DFT results

formula; space group; case; measured; method; remark; ω_max(Γ) [cm⁻¹]
trigonal PbGe7; P3m1, trigonal; -; -; GFN1-xTB (tight binding); without LO-TO splitting; 224
cubic boron monophosphide; -; (110)-plane biaxial strain: +1.2%; unstrained BP (zinc blende, F-43m): highest zone-centre phonon = 794 cm⁻¹ (300 K, Raman scattering); GGA-PBEsol; without LO-TO splitting; 801
tetragonal niobium monophosphide (NbP); I41md, tetragonal; (001)-plane biaxial strain: -3%; unstrained NbP (non-centrosymmetric body-centred tetragonal (NbAs type), I41md): highest zone-centre phonon = 389.2 cm⁻¹ (single crystal, 300 K, polarized micro-Raman); GGA-PBEsol; without LO-TO splitting; 406
rock-salt magnesium telluride; -; -; MgTe (phase not stated): zone-centre TO phonon = 235 cm⁻¹ (300 K, Raman spectroscopy); GGA-PBEsol; without LO-TO splitting; 158
monoclinic SnSiO4; P21, monoclinic; -; -; rigid-ion Morse (force field); "doubtful: it relaxed to a cell whose proportions differ from the given one's by over 8%; without LO-TO splitting"; 1018
SnSi9; I-4m2; +1% uniaxial strain along [001], other dimensions held; -; PET-MAD-S 1.6 (machine-learned potential); without LO-TO splitting; 493
cubic Ti2MnOs; Fm-3m, cubic; P = 3 GPa; -; SevenNet-0 (machine-learned potential); without LO-TO splitting; 246
half-Heusler MnPtSn; F-43m, cubic; -; -; GGA-PBEsol; without LO-TO splitting; 180
trigonal Ti3Nb2Cu5; P3m1, trigonal; -; -; PET-OMat-S (machine-learned potential); without LO-TO splitting; 251
orthorhombic WVN2; Pmm2, orthorhombic; -; -; PET-OMAD-S (machine-learned potential); without LO-TO splitting; 611
NiSi2; Fm-3m; -; -; GGA-PBEsol; without LO-TO splitting; 330
trigonal Ga3AlAs3Sb; P3m1, trigonal; -; -; GFN1-xTB (tight binding); without LO-TO splitting; 370
tetragonal BaAl2ZrO6; P4/mmm, tetragonal; -; -; SevenNet-l3i5 (machine-learned potential); without LO-TO splitting; 902
monoclinic In4BrSe2S; Cm, monoclinic; -; -; MACE-MPA-0 (machine-learned potential); without LO-TO splitting; 270
rock-salt tantalum(IV) carbide; Fm-3m, cubic; -; -; MACE-MPA-0 (machine-learned potential); without LO-TO splitting; 448
rhombohedral GaInAsN; R3m, rhombohedral; -; -; PET-MAD-S 1.6 (machine-learned potential); without LO-TO splitting; 508
trigonal HgPbSe2; P3m1, trigonal; -; -; PBE+D3(BJ); without LO-TO splitting; 172
yuanjiangite (AuSn); -; -; -; GGA-PBEsol; without LO-TO splitting; 162
hexagonal manganous sulfide (MnS); P63/mmc, hexagonal; -; MnS (rock salt, Fm-3m): highest zone-centre phonon = 185 cm⁻¹ (infrared reflectance); LDA; "not the ground state; without LO-TO splitting"; 362
monoclinic YSc4InN6; Cm, monoclinic; +3.6% shear deformation between [010] and [001]; -; r²SCAN; without LO-TO splitting; 656
3C-germanium carbide; -; uniaxial strain ε = +1.2% along [111]; -; GGA-PBE; without LO-TO splitting; 644
AlB2-type yttrium diboride; -; (0001)-plane biaxial strain: +0.8%; -; GGA-PBEsol; without LO-TO splitting; 603
CuTiO2; R-3m; -; -; GGA-PBEsol; without LO-TO splitting; 682
trigonal HfTaN2; P-3m1, trigonal; -; -; PET-OMat-S (machine-learned potential); without LO-TO splitting; 463